First-principles data

zircon-type HoPO4 / r²SCAN+rVV10 / B_0: 166 GPa; vs expt.: bulk modulus = 152 GPa (zircon, single crystal, 300 K, high-pressure single-crystal XRD)
Li4Ti2O5 (Cmmm), (001) surface / r2SCAN / surface formation energy: 0.91 J m-2
Sc8C2N3 (C2/m, no. 12), (3 1 0)-oriented surface / PBEsol / surface formation energy: 1.48 J m-2
FeAl2Se4 (P-3m1, no. 164) / HSE06 / calculated minimum direct band gap: 2.15 eV
2H-MoSe2 / DD-r²SCANH with spin-orbit coupling / calculated band gap E_g: 1.34 eV; vs expt.: band gap = 1.09 eV (2H, bulk)
Ba2Cu2O3 (C2/m) / HSE06 / calculated band gap E_g: 3.50 eV
Ca2VO4 (I4/mmm, no. 139) / r2SCAN / polarised reflectance contrast ΔR at 633 nm: 8 points / imaginary part of the interband dielectric function averaged over 800–2500 nm: 0.1 / average C_abs/V of a small sphere in water (λ = 700–1350 nm): 13.8 μm² per μm³ / average C_abs/V of a small sphere in water (λ = 400–700 nm): 3.5 μm² per μm³
Zr3CoSi3 (C2/m) / r²SCAN, for the best-conducting or the mean polarisation / lowest plasmon energy for the most conductive or the average polarisation: 18.18 eV
Gd2MoO6 (I41/acd, no. 142) / derived from Berry phases for the Born charges (r²SCAN+U) / max. principal BEC of Mo: 5.29 e
Ba3(AsO4)2 (R-3m, no. 166) / HSE06 / calculated band gap E_g: 6.28 eV
Er2PdGa3 (Cm, no. 8) / r2SCAN / B_0: 96 GPa
Sr2HfS4 (Pbam, no. 55) / r2SCAN / volume: 24.9 Å3/atom
HgTeO3 (P-1, no. 2) / DD-r²SCANH with spin-orbit coupling / calculated band gap E_g: 4.19 eV
Zr10Sn3Sb3 (P-62m, no. 189) / r2SCAN / theoretical density: 7.49 g/cc / energy above the lowest-energy combination of other phases: 10 meV/atom / E_coh per atom: 5.36 eV atom⁻¹ / total density of states (TDOS) at E_F: 0.61 per eV per atom
Ba2Au7In12 (P-6), (20-21) surface / r2SCAN / surface formation energy: 0.58 J m-2
Sm3MnGaS7 (P63, no. 173) / Boltzmann equation in r²SCAN (remark: without scattering by spins) / max/min LTC anisotropy at 300 K (DFT-r2SCAN + BTE): 1.58 / lowest directional κ_L at 300 K (r2SCAN, phonon BTE): 1.51 W/(m·K) / κ_l,avg at T = 300 K (r²SCAN): 1.81 W/(m·K)